{"formula": "Zn8SeTe7", "sg": "P3m1", "case": "-3% biaxial strain in the (10-10) plane", "xc": "DD-r2SCANH", "calculated band gap [eV]": 1.80}
{"formula": "MgScCuSn", "sg": "F-43m, No. 216", "case": "lattice fixed to that of MgScPdSn", "xc": "HSE06", "calculated band gap [eV]": 0.00}
{"formula": "Ga3PAsN", "sg": "Imm2, No. 44", "xc": "HSEsol", "calculated band gap [eV]": 0.58}
{"formula": "RbLiZnF6", "sg": "P312, No. 149", "case": "lattice fixed to that of RbLiHgF6", "xc": "HSE03", "calculated band gap [eV]": 0.00}
{"formula": "cyclohexasulfur (S)", "case": "pressure: 1 GPa", "xc": "HISS", "calculated band gap [eV]": 3.70, "measured": "S (Fddd) at ambient pressure: band gap 2.65 eV (direct)"}
{"formula": "BaCaCu4Si4", "sg": "Cmmm, No. 65", "xc": "HSE06", "calculated band gap [eV]": 0.00}
{"formula": "CsYIn2BrCl5", "sg": "P1, No. 1", "xc": "r2SCAN", "calculated band gap [eV]": 3.65}
{"formula": "Ca2CdO3", "sg": "Immm, No. 71", "xc": "HSE06", "calculated band gap [eV]": 3.33}
{"formula": "ZnTe", "sg": "P63mc, No. 186", "case": "pressure: 4 GPa", "xc": "evGW0@r2SCAN", "calculated band gap [eV]": 2.95, "measured": "ZnTe (F-43m) at ambient pressure: band gap 2.3 eV (300 K)"}
{"formula": "SrMgAu2Ga2", "sg": "P-3m1, No. 164", "xc": "r2SCAN", "calculated band gap [eV]": 0.00}
{"formula": "Cd5MgS4Se2", "sg": "Pmm2, No. 25", "xc": "BEEF-vdW", "calculated band gap [eV]": 1.12}
{"formula": "MgCd3S2Se2", "sg": "R3m, No. 160", "case": "+1% isotropic strain within the (0001) plane", "xc": "HSE06", "calculated band gap [eV]": 1.00}
{"formula": "TaTi5C6", "sg": "P-3m1", "xc": "SCAN", "calculated band gap [eV]": 0.00}
{"formula": "Cs2Te5", "sg": "C2/m", "xc": "r2SCAN", "calculated band gap [eV]": 0.78}
{"formula": "RbK4CuO2Te", "sg": "P4/mmm, No. 123", "case": "lattice fixed to that of RbK4CuO2Se", "xc": "DD-r2SCANH", "calculated band gap [eV]": 3.83}
{"formula": "CaPbTe2", "sg": "R-3m", "xc": "WC", "calculated band gap [eV]": 1.37}
{"formula": "Ba4Zr3O10", "sg": "I4/mmm, No. 139", "xc": "PBEsol", "calculated band gap [eV]": 3.16}
{"formula": "BiSbAs2", "sg": "R3m, No. 160", "case": "uniaxial [1-100] strain of -0.5%", "xc": "rVV10", "calculated band gap [eV]": 0.00}
{"formula": "Au2AgCd", "sg": "P4/mmm, No. 123", "xc": "HSE06", "calculated band gap [eV]": 0.00}
{"formula": "ZrP2", "sg": "P6/mmm, No. 191", "case": "lattice fixed to that of ZrGa2", "xc": "r2SCAN", "calculated band gap [eV]": 0.00}
{"formula": "Sc2HfIn", "sg": "P4/mmm, No. 123", "xc": "HSE06", "calculated band gap [eV]": 0.00}
{"formula": "monoclinic Ag2CO3", "case": "+1.5% isotropic strain within the (010) plane", "xc": "vdW-DF3-opt1", "calculated band gap [eV]": 0.51, "measured": "Ag2CO3 (P21/m): optical gap 2.36 eV (from a Tauc plot for an indirect gap, at an unstated temperature, by diffuse reflectance, on a powder)"}
{"formula": "Ni2In", "sg": "Fd-3m, No. 227", "case": "lattice fixed to that of Cu2In", "xc": "PBEsol+DMFT", "calculated band gap [eV]": 0.00}
{"formula": "CuGe2P3", "sg": "Imm2, No. 44", "case": "lattice fixed to that of CuGe2As3", "xc": "HSE06", "calculated band gap [eV]": 0.00, "measured": "unstrained CuGe2P3 (phase not stated): band gap 0.9 eV (298 K)"}